| Crystal | Space group | System | experiment | Functional | Remark | Result |
|---|---|---|---|---|---|---|
| NiSiV₂ | No. 123 | - | - | GGA-PBEsol | - | average DOS within approximately ±0.2 eV of the Fermi level 0.868 states/eV per atom; Fermi-surface average of vF 2.925 10⁵ m/s |
| Cl₃CsLi₂ | No. 71 | - | - | r²SCAN | - | average volume per atom 24.3 Å^3/atom |
| KLiS₂Sn | No. 12 | at 2 GPa | - | PET-MAD-S 1.6+D3(BJ) (machine-learned potential) | without LO-TO splitting | top zone-centre optical mode 490 cm-1 |
| Al₃GaN₃P | No. 8 | -1.5% biaxial strain in the (010) plane | - | r²SCAN | - | lowest optical phonon frequency at Γ (imaginary shown as negative) 148.3 cm-1 |
| CuRh₂Zn₃ | No. 65 | - | - | r²SCAN | - | density 9.863 g/cc; mean nearest-neighbour (NN) spacing 2.542 Å; cell parameter a 4.092 Å; cell length b 12.32 Å; unit-cell parameter c 3.108 Å; mean distance d_avg of the 14 nearest atoms from the Cu site 2.733 Å |
| AlGaN₃Sc | No. 107 | - | - | r²SCAN | - | ΔEf -1.21 eV atom⁻¹ |
| Au₃Mg₄Nb₂Pd₃ | No. 139 | - | - | PET-OMat-S (machine-learned potential) | - | G_VRH 44.79 GPa; Young's modulus (Voigt–Reuss–Hill average) 118.2 GPa; maximum zone-centre phonon frequency ω_max of the modelled cell 312.8 cm-1; Poisson's ratio (Voigt–Reuss–Hill average) 0.320; longitudinal acoustic velocity (polycrystalline average) 4.158 km s⁻¹; isotropic aggregate VS 2.142 km s⁻¹ |
| RuSiY | No. 129 | - | - | PET-OMat-S (machine-learned potential) | - | ΔEf -0.83 eV atom⁻¹ |
| BrLuMoO₄ | No. 2 | -1.6% uniaxial strain along [001] | - | r²SCAN | without LO-TO splitting | top zone-centre optical mode 962 cm-1 |
| PdRh₂Zn₃ | No. 123 | -0.5% biaxial strain in the (100) plane | - | GGA-PBEsol | without LO-TO splitting | top zone-centre optical mode 233 cm-1 |
| AlCoCuTi | No. 25 | - | - | GGA-PBEsol | - | average volume per atom 12.8 Å^3/atom |
| CHf₂Se | No. 160 | - | - | HSE | - | average volume per atom 15.8 Å^3/atom |
| L12 NbRu₃ | No. 221 | -2.4% biaxial strain in the (111) plane | - | GGA-PBEsol | - | average volume per atom 13.8 Å^3/atom |
| ω-Ta | - | - | Ta (P-421m): volume = 18.41 Å³/atom (diffraction) | BLYP | - | average volume per atom 19.3 Å^3/atom |
| As₅GaIn₄ | No. 44 | - | - | HSE | - | average volume per atom 27.3 Å^3/atom |
| L12 MnPd₃ | - | - | - | GGA-PBEsol | - | lowest optical phonon frequency at Γ (imaginary shown as negative) 147.4 cm-1 |